Li₆CrF₈ (I4/mmm) by r2SCAN+U => V/N 9.3 Å³/atom
Zr₂O₃S (Pcca) by r2SCAN => V/N 12.5 Å³/atom
Sr₂Th₂As₃P (R-3m) by r2SCAN+rVV10 => V/N 28.9 Å³/atom
SbAsTe₃ (C2/m) by r2SCAN+rVV10 => V/N 31.4 Å³/atom
NaGeSi5 (Pnma) by r2SCAN => V/N 19.4 Å³/atom
NaPd₃B₂ (P6/mmm) by r2SCAN => V/N 13.4 Å³/atom
tetrafluorophosphorane (Pbcm) by r2SCAN+rVV10 => V/N 11.8 Å³/atom
GeSi₇C₈ (P-4m2) by HSE06 => V/N 10.5 Å³/atom
Hf₂CdC (P6₃/mmc) by r2SCAN => V/N 17.5 Å³/atom
Sb₄O₅Cl₂ (P2₁/c) by r2SCAN+rVV10 => V/N 19.4 Å³/atom [lab value: volume = 19.51 Å³/atom (293 K, diffraction)]
Tl4Ge8S3 (P-3m1) by r2SCAN+rVV10 => V/N 24.3 Å³/atom
In₄Al (I4/m) by r2SCAN+rVV10 => V/N 24.1 Å³/atom